Simulation summary

GeSnSSe3, 2D form, at the lattice parameters of TiSnSSe3
functional: DFT (PBE)
remark: doubtful
E_vac − E_CBM: 5.60 eV

hcp Co [P63/mmc], +1.6% biaxial strain in the (0001) plane
functional: AM05
electronic DOS in a window of about ±0.2 eV centered on the Fermi energy: 0.850 states/eV per atom
Fermi velocity averaged over the Fermi surface: 3.440 10⁵ m/s
degree of spin polarisation around E_F: -61.44 %
largest on-site spin moment: 1.550 μ_B
half-trace of the in-plane stress tensor (compression negative): 8.102 GPa
measured: unstrained Co (P63/mmc): ordered moment = 1.71 μB (powder, for Co)

AgCo [No. 166]
functional: r2SCAN meta-GGA
net magnetization: 0.93 μB/atom

Ca3GeAs [Pm-3m]
functional: DFT (PBE)
cell volume per atom: 33.3 Å³ per atom

Sn3Sb4 [I-43d], at 3 GPa
functional: HSE06 hybrid DFT
computed band gap: 0.00 eV

Zn3MgS3Te [No. 156]
functional: DFT (PBEsol)
single-crystal elastic constant C13: 39.21 GPa
single-crystal elastic constant C33: 113.5 GPa
single-crystal elastic constant C44: 21.36 GPa

Al2In3N5 [No. 119]
functional: AM05
hole effective mass (harmonic mean over directions): 0.242 m₀

L10 FeNi [No. 123], under +1.8% shear between [110] and [001]
functional: WC
computed band gap: 0.00 eV